trigonal TeSe (#154), -0.8% biaxial strain in the (0001) plane by PET-OMat-S+D3(BJ) (machine-learned potential) => lowest zone-centre optic mode frequency (negative when imaginary) 40.35 1/cm
trigonal TaMo3S4Se4 (#156), -2% biaxial strain in the (0001) plane by rev-vdW-DF2 => cell volume per atom 19 A^3/atom
rhombohedral CaCNSb (#160), at 1.5 GPa by DFT-PBEsol => cell volume per atom 21 A^3/atom
AgNi2Sn (Pmm2) by MACE-MPA-0 (machine-learned potential) => E_form 0.0 eV per atom
B4Sb3P (P-43m) by DFT-PBEsol => E_form 0.3 eV per atom
monoclinic nickel diphosphide (#15), -1.6% biaxial strain in the (100) plane by MACE-MPA-0+D3(BJ) (machine-learned potential) (remark: without LO-TO splitting) => highest phonon wavenumber at q = 0 (without LO–TO splitting) 440 1/cm
orthorhombic elemental selenium (Se) (#55) by r2SCAN+rVV10 (remark: doubtful: it includes the strain energy of another functional's geometry) => relative total energy (P3221 phase taken as zero) 176.5 meV per atom
trigonal PbGeCS (#156), -1.5% biaxial strain in the (0001) plane by PBE+D3(BJ) => (0001) out-of-plane strain 0.604 %
In2GaN3 (Cc) by HSE06@PBE => computed smallest direct gap 0.996 eV
CsRbPtCl6 (F-43m), at 2 GPa by DFT-PBEsol => lowest zone-centre optic mode frequency (negative when imaginary) 62.88 1/cm
L10 NiFe (#123) by LAK => total magnetic moment per atom 1.8 Bohr magnetons per atom [experiment: Fe0.5Ni0.5 (alloy, Fm-3m): saturation moment per atom = 1.65 μB (magnetisation)]
rhombohedral Ge3Sn3N8 (#166), -1% biaxial strain in the (11-20) plane by SevenNet-l3i5 (machine-learned potential) => energy difference ΔE with respect to the unstrained lattice 2.744 meV per atom, mean in-plane stress (negative in compression) -3.732 GPa